| Crystal | Space group | System | Method | Remark | Computed bandgap [eV] | experiment |
|---|---|---|---|---|---|---|
| ZrVRu2 | Fm-3m | - | HSE | - | 0.00 | - |
| Be3MgSeTe3 | R3m | -1.6% uniaxial strain along [0001] | RS-DDH | - | 2.52 | - |
| Ti3HfCN3 | P4mm | - | HSE | - | 0.00 | - |
| B8 barium monoxide | - | - | MN12-SX | - | 3.52 | BaO (rocksalt, Fm-3m): band gap 4.0 eV |
| CsAlS2 | C2/c | +0.8% uniaxial strain along [010] | HSE | - | 4.41 | - |
| ZrTeHI | R3m | - | HSE06+D3 | - | 1.87 | - |
| cubic Cs2NaAlF6 | - | biaxially strained by -1% in the (001) plane | HSE | - | 9.04 | - |
| NiIn4 | Pm-3m | - | HISS+SOC | - | 0.00 | - |
| KYTe2 | P-3m1 | - | DFT-LDA | - | 1.25 | - |
| Cu2CdSnSe3Te | Cm | biaxially strained by -1.5% in the (010) plane | r²SCAN0 | - | 1.40 | - |
| NaGaS2 | I4/mcm | - | HSE | - | 3.58 | - |
| trimagnesium dinitride | R-3c | under 8 GPa | HSE | - | 2.71 | Mg3N2 (anti-bixbyite, Ia-3) at ambient pressure: band gap 2.8 eV |
| Y2ScAlO6 | C2/m | - | r²SCAN+D3(BJ)-ATM | - | 4.86 | - |
| ordered AlP0.25Sb0.75 | P-4m2 | - | r²SCAN+D3(BJ)-ATM | - | 1.14 | - |
| ordered Cd0.25Hg0.75Te | Pmm2 | - | PBE0 | - | 0.82 | - |
| Ba3CaS4 | P4/mmm | on the lattice of Ba3CaSe4 | DFT-LDA | - | 2.00 | - |
| LaSnN | P4/nmm | lattice fixed to that of LaSnO | HSE | - | 0.00 | - |
| HfIr2Ga | I4/mmm | biaxially strained by -2.4% in the (001) plane | GGA-PBEsol | - | 0.00 | - |
| MgCd2S2Se | Imm2 | - | MN12-SX | - | 2.32 | - |
| Hf2Mo | Cmcm | +2% uniaxial strain along [010] | HSE | - | 0.00 | - |
| Cu2ZnI4 | I-42m | ε_[100] = +2%, uniaxial | HSE | - | 3.09 | Cu2ZnI4 (I-42m): band gap 3.1 eV (film, optical absorption) |
| Ge4S6SeTe | R3m | - | HSE | - | 0.00 | - |
| Ba2Au2Sn | Immm | - | r²SCAN+SOC | - | 0.00 | - |
| Li2InAlSeS3 | P1 | biaxially strained by +1.6% in the (001) plane | BEEF-vdW | - | 2.61 | - |
| HfWCu4 | F-43m | on the lattice of HfWZn4 | GGA-PBEsol | - | 0.00 | - |
| CsRb5Au2C8N8 | P1 | - | HISS+SOC | doubtful: the cell isn't fully relaxed | 6.06 | - |
| CsTlIn2I4 | P2/m | ε_[010] = +1%, uniaxial | SCAN0 | - | 3.43 | - |
| zincblende aluminium phosphide | F-43m | biaxially strained by -1.5% in the (111) plane | r²SCAN0 | - | 3.03 | unstrained AlP (zincblende, F-43m): band gap 2.43 eV (300 K, indirect) |
| La2GaSbTe6 | Cm | lattice fixed to that of La2InSbTe6 | rVV10 | - | 0.30 | - |
| In2Ga2S2TeSe | Pm | - | DFT-LDA | - | 0.81 | - |
| LaInAl2N4 | I-4 | - | DD-r²SCANH | - | 2.29 | - |
| lanthanum lutetium oxide | Pnma | - | HSEsol | - | 6.30 | optical gap 5.6 eV (perovskite) |